DFT results

Task: estimate the DFT-PBEsol result for MgIrZn$_2$ (space group I-4m2).
Answer: V/N 14.3 Å³/atom

Task: estimate the PET-OMat-S (machine-learned potential) result for MgCd$_2$Se$_3$ (space group Cc).
Answer: V/N 28.9 Å³/atom

Q: What does DFT-HSE06 give for K$_2$CdGeSe$_4$ (space group I-42m)?
A: The V/N is 28.3 Å³/atom.

Q: What does PET-OMAD-S (machine-learned potential) give for LaRhGa$_3$ (space group I4mm)?
A: The V/N is 19.2 Å³/atom.

Q: What does DFT-r2SCAN give for RuCo$_2$Cu$_2$Al$_5$ (space group Amm2)?
A: The V/N is 12.5 Å³/atom.

Q: What does DFT-PBEsol give for YbAuIn2 (space group Cmcm)?
A: The V/N is 22.6 Å³/atom.
In the lab, it shows a volume of 23.16 Å³/atom (diffraction).

Q: What does DFT-PBEsol give for Ru$_3$CuNiAl$_5$ (space group Pm)?
A: The V/N is 12.9 Å³/atom.

Task: estimate the DFT-HSE06 result for Y3NpH8 (space group Pm-3m) (remark: not the ground state; doubtful: the cells may be in different spin or electronic states, so their differences needn't come from the stated change).
Answer: V/N 11.6 Å³/atom

Q: What does DFT-r2SCAN give for LaSe$_2$ (lanthanum diselenide) (space group Immm)?
A: The V/N is 29.8 Å³/atom.

Q: What does DFT-PBEsol give for Mg$_2$SnSiAs$_4$ (space group I-4)?
A: The V/N is 25.4 Å³/atom.

Q: What does DFT-r2SCAN give for Cu$_2$Ga$_2$TeS$_3$ (space group C2)?
A: The V/N is 20.6 Å³/atom.

Q: What does PET-OMat-S (machine-learned potential) give for TaCo$_2$Al (space group Fm-3m)?
A: The V/N is 13.1 Å³/atom.

Q: What does DFT-PBEsol give for HfSc$_7$As$_4$ (space group I-42m)?
A: The V/N is 19.3 Å³/atom.

Q: What does HSE12 give for Mg3Hf2TiPd6 (space group Cmmm)?
A: The V/N is 17.0 Å³/atom.

Task: estimate the DFT-r2SCAN result for V2O3 (space group R-3) (remark: doubtful: it relaxed to a cell whose proportions differ from the given one's by over 8%).
Answer: V/N 10.5 Å³/atom
When V2O3 (R-3c) is measured, the volume is 9.91 Å³/atom (diffraction).

Q: What does DFT-r2SCAN give for Ba$_4$SnGeP$_4$ (space group P2$_1$)?
A: The V/N is 31.0 Å³/atom.